Calculated properties

compound	symmetry	system	experiment	theory	remark	result
Sc2InGaS6	Cm, No. 8	+1% biaxial strain in the (001) plane	-	DFT-LDA	-	direction-averaged hole mass mh (harmonic mean) 0.684 m_e
Si2C3	I-4m2, No. 119	+2.4% uniaxial strain along [001], other dimensions held	-	DFT-LDA	-	direction-averaged hole mass mh (harmonic mean) 0.535 m_e; ΔE vs. the undeformed cell 8.376 meV per atom; axial stress under uniaxial loading (tensile positive) 12.14 GPa
Mg3CdO4	Pm-3m, No. 221	-	-	DFT (PBE)	doubtful	direction-averaged hole mass mh (harmonic mean) 0.738 m_e
zinc-blende AlP	F-43m	-0.8% biaxial strain in the (111) plane	-	DFT (PBEsol)	-	direction-averaged hole mass mh (harmonic mean) 0.347 m_e; ΔE vs. the undeformed cell 1.554 meV per atom; mean biaxial stress (tension positive) -1.519 GPa
LuScO3	R3m, No. 160	on the lattice of InScO3	-	WC	-	direction-averaged hole mass mh (harmonic mean) 0.857 m_e
cubic CsPbBr3	Pm-3m	-	CsPbBr3 (Pnma): hole mass = 0.24 m_e (single crystal, angle-resolved photoelectron spectroscopy), Young's modulus = 15.8 GPa	PBEsol+D3	-	direction-averaged hole mass mh (harmonic mean) 0.113 m_e; VRH shear modulus G 11.81 GPa; Hill-averaged Young's modulus 30.80 GPa; C11 61.43 GPa; C12 8.54 GPa
KNaH2Te2	Pm	+1.2% uniaxial strain along [010]	-	GLLB-SC	-	direction-averaged hole mass mh (harmonic mean) 0.833 m_e
Ag2TeO3	C2/m, No. 12	-2% uniaxial strain along [100]	-	DFT (PBEsol)	doubtful	direction-averaged hole mass mh (harmonic mean) 1.089 m_e
LaScSi2O7	C2, No. 5	-	-	DFT (PBEsol)	doubtful	direction-averaged hole mass mh (harmonic mean) 2.485 m_e
Li2PbHfSe4	Pmm2, No. 25	at 1 GPa	-	DFT (PBEsol)	doubtful	direction-averaged hole mass mh (harmonic mean) 0.431 m_e
AgAlSSe	R3m, No. 160	-	-	LAK	-	direction-averaged hole mass mh (harmonic mean) 0.542 m_e
MgSnO2	P4mm, No. 99	-	-	DFT-LDA	-	direction-averaged hole mass mh (harmonic mean) 0.867 m_e